First-principles data

Within PET-OMat-S (machine-learned potential), ordered Zr0.5Ti0.5O2 [P21212] (-1% biaxial strain parallel to (010)) is found to have an elastic strain energy of 2.270 meV atom⁻¹ and a mean in-plane normal stress in the tension-positive convention of -3.205 GPa.
TiFeLa2O6 [P4/mmm] was studied in GGA-PBEsol, where its theoretical density equals 6.935 g/cm³, its mean nearest-neighbour distance equals 2.061 Å, its a-axis length equals 3.872 Å, its unit cell dimension c equals 7.625 Å and its mean bond length between the Fe site and its 6 nearest neighbours equals 1.923 Å.
Within PET-OMAD-S+D3(BJ) (machine-learned potential), ordered Cd0.5Zn0.5S0.75Se0.25 [Pm] is found to have a bulk modulus of 67 GPa.
C2Si [P3m1] (-1.2% biaxial strain parallel to (0001)) was studied in GGA-PBE, where its ε⊥ (normal to the (0001) plane) equals 0.247 %.
GeSi3 [P-4m2] was studied in GGA-PBEsol, where its calculated smallest direct gap equals 0.522 eV.
nickel(II) chromate [Cmcm] (+0.5% [100] uniaxial strain) was studied in GGA-PBEsol, where its average volume per atom equals 11 A^3/atom. In the lab, unstrained NiCrO4 (Cmcm) shows a volume of 11.57 Å³/atom (diffraction).
matlockite-type BaFI (+1.6% [100] uniaxial strain) was studied in GGA-PBEsol (remark: without LO-TO splitting), where its highest Γ-point phonon frequency equals 242 1/cm.
AlPt2O4 [Fd-3m] was studied in GGA-PBE, where its lowest optical phonon frequency at Γ (imaginary shown as negative) equals -334.9 1/cm.
Within GGA-PBE, lanthanum monoarsenide [P63/mmc] (starting from the NiAs-type structure) is found to have a GH of 32.72 GPa, a polycrystalline Young's modulus (Hill) of 83.33 GPa and an E − E_rocksalt of 201.8 meV atom⁻¹.
TiSnS2Se2 [P3m1] (+0.5% biaxial strain parallel to (0001)) was studied in rVV10, where its average volume per atom equals 23 A^3/atom.
Al3TiO6 [R3] was studied in GGA-PBEsol, where its total DOS at the Fermi energy equals 0.531 states/eV per atom, its spin polarization near the Fermi level equals 100 % and its highest spin moment of any atom equals 0.664 μB.
Pb2SO5 [C2/m] (-3% uniaxial strain along [010]) was studied in GGA-PBE, where its elastic strain energy equals 2.645 meV atom⁻¹ and its σ (uniaxial, tension positive) equals -1.735 GPa.
Within HSE, a sheet of GeSb2Te4 is found to have a calculated band gap Eg of 0.5 eV.
Within PBE0, cotunnite-type thorium oxide is found to have a calculated band gap Eg of 5.8 eV. In experiments on ThO2 (Fm-3m), the band gap is 5.5 eV (approximate).
Within GGA-PBEsol, CoPtSi [F-43m] is found to have an E_form of -0.6 eV per atom.
Within PET-OMat-S (machine-learned potential), disodium oxide [Pn-3m] (at the lattice parameters of Ag2O) is found to have a lowest optical phonon frequency at Γ (imaginary shown as negative) of -118.2 1/cm.